DFT results

trigonal NiCuAl3 (space group P-3m1), Li_Cu, substitution level 1/6; r2SCAN; substitution energy E_sub: 0.80 eV
Si2GeO6 (space group C2); MACE-MPA-0 (machine-learned potential); ω_max(Γ) of the simulation cell: 1084 cm⁻¹; excess enthalpy over a mechanical mixture of P3221 SiO2 and P3221 GeO2: 8.071 meV per atom
CsCl-type LiPb (110), 12.4 Å thick film; PBE+D3 (remark: doubtful: the k-mesh, or the interpolation on it, may be too coarse); electronic DOS in a window of about ±0.2 eV centered on the Fermi energy: 0.277 states/eV per atom
tetragonal TaNb2C3 (001) (space group I4/mmm), 20.0 Å thick film; LDA; WF: 3.95 eV
KCuF3 (space group Pm-3m); PBE; electronic DOS in a window of about ±0.4 eV centered on the Fermi energy: 0.334 states/eV per atom
L12 Ni3Pd (space group Pm-3m); PBE; electronic DOS in a window of about ±0.4 eV centered on the Fermi energy: 1.464 states/eV per atom; spin polarization P close to the Fermi level: -67.04 %; largest single-site spin moment (m_max): 0.759 Bohr magnetons
rutile RuO2; PBEsol; volume: 10.3 Å³ per atom [expt.: volume 10.45 Å³/atom (diffraction)]
TiMoC2 (space group R-3m), (11-20) surface, 6.1 Å film; WC; computed band-gap energy: 0.00 eV
hexagonal CoAg (11-20) (space group P-6m2), 6.6 Å thick film; optB88-vdW; net spin moment: 0.81 μB per atom
MgCd3O4 (space group Amm2); r2SCAN; D_calc: 5.567 g/cc; mean distance to the closest neighbouring atom: 2.076 Å; lattice parameter along the a axis: 3.513 Å; b: 8.686 Å; unit-cell edge length c: 8.318 Å; mean interatomic distance between cadmium and its 4 nearest neighbouring atoms: 2.201 Å
AlInGa2P4 (space group I-42m); CHGNet 0.3.0 (machine-learned potential); volume: 21.9 Å³ per atom
MoSi (space group P213), (001) surface, 4.9 Å film; PBE; mean distance to the closest neighbouring atom: 2.468 Å; slab thickness between the outermost nuclei: 2.975 Å; minimum interatomic distance: 2.466 Å